Formula, Symmetry, Case, Functional, Remark, Calculated bandgap energy [eV], measured
ScPdCu₃Ni, R3m, "biaxially strained by +1.5% in the (0001) plane, cell otherwise fixed", r²SCAN, -, 0.00, -
CsAlS2, R-3m, -, r2SCAN0, -, 3.87, -
Mg₃Cd₂Zn₃O₈, Cm, pressure: 6 GPa, HSE06@PBE, -, 2.08, -
NiSeO₃, Pnma, -, B1WC, not the ground state, 3.30, -
PbSnO₃, P4/mbm, -, LC-ωPBE, -, 8.06, "PbSnO3 (Fd-3m): band gap = 2.8 eV (powder, UV-vis diffuse reflectance)"
Sc₆S₂Se₂Te₅, C2/m, pressure: 1.5 GPa, M08-SO, -, 3.24, -
CrPt₄Zn, P4/mmm, -, PBEsol+SOC, not the ground state, 0.00, -
PtSnSe₃, C2/m, -, DD-RSH-CAM, -, 1.64, -
KAlTe2, Immm, -, r2SCAN+D3(BJ), -, 1.62, -
LaSH, P-6m2, pressure: 12 GPa, WC, -, 1.80, -
C₂₀H₁₆Br₄InS₈Se₈, P-1, pressure: 2 GPa, rVV10, -, 0.00, -
CsSe₃, P-1, "ε_[001] = +2.4%, uniaxial", r²SCAN, -, 1.19, -